BaCuGa (P213) / r²SCAN with the coupling to phonons / linear specific heat coefficient γel (r2SCAN, incl. any SOC correction): 1.73 mJ/(mol K²)
enargite Cu3AsS4 / r²SCAN+rVV10 / formation energy from the elements: -0.28 eV per atom; vs observed: formation enthalpy -172.2 kJ/mol (powder, 298 K, EMF)
Bi2Sn2Te5 (P-3m1) / r²SCAN+rVV10 / bulk modulus B0: 34 GPa
PrRh2H7 (Cmmm) / r²SCAN / formation energy from the elements: -0.36 eV per atom